At the DFT-PBE level, NaCl-type CHf (uniaxial strain ε = -3% along [001]) shows an electronic density of states near the Fermi level (within about 0.2 eV) of 0.138 states/eV per atom, a strain energy per atom of 19.27 meV per atom and a tension-positive uniaxial stress of -16.80 GPa. At the DFT-PBEsol level, ordered Hf0.5Ti0.5S2 (#115) shows an E_form of -1.18 eV/atom. According to PET-OMat-S+D3(BJ) (machine-learned potential), NaAgO (Pnma) (at 8 GPa) has a V/N of 12.7 A^3/atom. Experimentally, NaAgO (I-4m2) at ambient pressure has a volume of 17.37 Å³/atom (diffraction). According to DFT-r2SCAN, Al3As2Sb (#156) has a V/N of 25.0 A^3/atom. According to MACE-MPA-0 (machine-learned potential), Cl2N2NbW (#8) (remark: doubtful: it includes the strain energy of another functional's geometry) has an E_form of -0.53 eV/atom. According to DFT-PBEsol, NbO4Sc (#31) (in the YNbO4 lattice) has a ⟨d_NN⟩ of 1.957 Å and an average nearest-neighbor distance at the 7-coordinate Sc site of 2.261 Å. At the DFT-PBE level, Ge6PbSi4Sn (#6) (ε_biax = -3% in the (010) plane) shows an electronic density of states near the Fermi level (within about 0.4 eV) of 0.062 states/eV per atom, a strain energy per atom of 19.68 meV per atom and a direction-averaged in-plane stress σ_ip (positive for tension) of -4.295 GPa. According to SevenNet-l3i5 (machine-learned potential), Ge3Ni5Pt3Si5 (#6) (ε_biax = +0.5% in the (001) plane) has a strain energy per atom of 0.326 meV per atom and a direction-averaged in-plane stress σ_ip (positive for tension) of 0.759 GPa. According to PBE+D3(BJ), β-Sb2Te3 (#12) (at 0.5 GPa) has a V/N of 30.2 A^3/atom. In the lab, Sb2Te3 (R-3m) at ambient pressure shows a volume of 31.97 Å³/atom (302 K, diffraction). According to HSE06@PBE, ordered K0.5Na0.5H (#123) has a calculated lowest direct band-gap energy E_dir of 3.735 eV. According to DFT-PBEsol, Co4CrFeGe2 (#166) has a density of 8.943 g/cm3, a ⟨d_NN⟩ of 2.429 Å, an a-axis lattice constant of 4.006 Å, a unit cell dimension c of 19.59 Å and an average distance from the Co site to the atoms in its nearest-neighbour shell of 2.550 Å. At the WC level, ordered Hf0.5Zr0.5O2 (#11) (ε_biax = -1% in the (010) plane) (remark: doubtful: the differences between the cells may be largely numerical noise or rounding) shows a hole effective mass m_h* harmonically averaged over directions of 1.191 m_0. According to non-SCC DFTB (tight binding), 24R-CSi has a V/N of 10.5 A^3/atom. In experiments on CSi (R3m), the volume is 10.37 Å³/atom (24-layer polytype, diffraction). According to DFT (LDA), CdCl2 (#166) (uniaxial strain ε = +2% along [11-20]) has a strain energy per atom of 1.206 meV per atom and a tension-positive uniaxial stress of 0.968 GPa. At the PET-OMat-S (machine-learned potential) level, ordered KTa0.5Nb0.5O3 (#160) (ε_biax = -0.75% in the (0001) plane) shows a V/N of 13.2 A^3/atom. At the r2SCAN+rVV10 level, GeIr3PtSi3 (#6) shows an E_form of -0.67 eV/atom. At the WC level, CoFePt (#44) shows a calculated bandgap energy of 0.00 eV. At the MACE-MPA-0+D3(BJ) (machine-learned potential) level, ordered In0.5Ga0.5S0.25Se0.75 (#156) shows a V/N of 26.7 A^3/atom. According to DFT (LDA), ordered In0.5Al0.5MnSn (#99) (alternating spin-up and spin-down (100) planes) has an electronic density of states near the Fermi level (within about 0.4 eV) of 0.606 states/eV per atom, a maximum site-projected spin moment of 3.141 μB and an energy relative to the FM-initialized state of 28.32 meV per Mn atom. According to DFT-PBE, B2 NiAl (Pm-3m) (-0.8% biaxial strain in the (111) plane) has a wavenumber of the lowest-lying optical phonon at the Brillouin zone centre (negative if imaginary) of 291.9 cm^-1. According to DFT-PBEsol, ordered NiS0.5Se0.5 (#187) (at 4.5 GPa) (remark: without LO-TO splitting) has an ω_max(Γ) of 260 cm^-1. At the rSCAN level, F4NaSc (#166) (remark: doubtful) shows a hole effective mass m_h* harmonically averaged over directions of 2.651 m_0. At the DFT-r2SCAN level, SnGe5N8 (Pm) shows an a-axis lattice constant of 8.122 Å, a lattice constant b of 3.139 Å, a unit cell dimension c of 8.208 Å, a density of 5.403 g/cm3, a ⟨d_NN⟩ of 1.849 Å and a ∠(a, c) of the conventional cell of 119.3 deg. According to DFT-PBE, 2H-Si0.5Ge0.5 has a V/N of 21.9 A^3/atom. According to SevenNet-l3i5 (machine-learned potential), AlCuO2 (#166) has an E_form of -1.80 eV/atom. At the mBJ level, InO3Sc (#194) shows a calculated lowest direct band-gap energy E_dir of 4.247 eV. At the PBE+D3(BJ) level, PtSeTe (#156) shows an electronic density of states near the Fermi level (within about 0.2 eV) of 0.328 states/eV per atom, a mean magnitude of the group velocity on the Fermi surface of 5.357 10⁵ m/s, a VRH shear modulus G of 41.76 GPa, a VRH Young's modulus of 105.7 GPa, a single-crystal elastic constant C11 of 174.5 GPa and a single-crystal elastic constant C12 of 59.94 GPa. At the PET-OMAD-S (machine-learned potential) level, AgCuInSn (#6) (uniaxial strain ε = -1% along [001]) shows a V/N of 19.4 A^3/atom. At the DFT-PBE level, HfO8Ti2V (#47) (remark: without LO-TO splitting) shows an ω_max(Γ) of 818 cm^-1. According to B3LYP, Ba2O6SnZr (#123) has a calculated lowest direct band-gap energy E_dir of 4.501 eV. Experiment gives BaZr0.5Sn0.5O3 (alloy, Pm-3m) a band gap of 4.2 eV (UV-vis diffuse reflectance at room temperature). According to DFT-PBE, Cd3In2O8Si (#8) has an a-axis lattice constant of 18.16 Å, a lattice constant b of 3.352 Å, a unit cell dimension c of 6.370 Å, a density of 6.239 g/cm3, a ⟨d_NN⟩ of 2.019 Å and a ∠(a, c) of the conventional cell of 96.85 deg. According to DFT-PBEsol, ordered Ge0.75Si0.25 (#156) (shear strain of +4.5% between the [0001] and [11-20] directions) has a strain energy per atom of 5.520 meV per atom and a τ of 1.803 GPa.